Calculated properties

Se₄TiZr (P2/m), -3% strain applied along the [010] axis | DFT (LDA) | V/N: 21 Å^3/atom [measured: unstrained Se4TiZr (P2/m): volume 23.13 Å³/atom (diffraction)]
CoCrPt₆ (P4mm), +1% (001) biaxial strain | PET-OMat-S (machine-learned potential) | V/N: 15 Å^3/atom
C₂₀H₁₀Cl₈O₄ (P1̄) | r²SCAN+D3(BJ) (remark: doubtful) | electron band mass: 2.29 m_0
Br₂I₄In₂Ti (C2/m) | hybrid DFT (HSE06) | E_form: -0.9 eV/atom